Calculated properties

- HgZn₄SeTe₄ [Cm], +1.5% (001) biaxial strain, out-of-plane dimension fixed: PET-OMAD-S (machine-learned potential) wavenumber of the lowest-lying optical phonon at the Brillouin zone centre (negative if imaginary) 26.34 cm^-1
- lead diselenide [Pa-3], +2.4% (111) biaxial strain, out-of-plane dimension fixed: DFT (r2SCAN) (remark: without LO-TO splitting) highest-frequency Γ mode without LO–TO splitting 265 cm^-1
- calcium zinc oxide Ca₃Zn₅O₈ [P3m1]: PET-MAD-S 1.6 (machine-learned potential) compression modulus 110 GPa
- Sc₂CS [R-3m], at the lattice parameters of Sc₂NS: DFT-PBEsol avg. NN distance rNN 2.345 angstrom, mean bond length between the C site and its 6 nearest neighbours 2.277 angstrom
- calcium lanthanum zirconium oxide CaLa₂ZrO₆ [R3]: MACE-MPA-0+D3(BJ) (machine-learned potential) V/N 15.1 Å³/atom
- AuBO₂ [I-42d]: DFT-PBEsol wavenumber of the lowest-lying optical phonon at the Brillouin zone centre (negative if imaginary) 76.60 cm^-1
- LaNbO4 [P2/c]: DFT (r2SCAN) compression modulus 144 GPa [experimental value: LaNbO4 (C2/c): bulk modulus = 111 GPa (high-pressure study to 3.3 GPa)]
- LaYMn₂Os₂P₄ [C222]: hybrid DFT (HSE06) Debye temperature from elastic wave velocities 446.2 K
- AgGa₃As₂Se₂ [P-4m2]: DFT-PBEsol (remark: without LO-TO splitting) highest-frequency Γ mode without LO–TO splitting 270 cm^-1
- GeS [Cmc21]: hybrid DFT (HSE06) theoretical Eg 1.43 eV [experimental value: GeS (Pnma): band gap = 1.6 eV]
- ordered Sn₀.₂₅Si₀.₇₅ [P-4m2], 0.5 GPa: vdW-DF-C09 V/N 23.7 Å³/atom
- HfAs [P4/nmm]: WC V/N 19.2 Å³/atom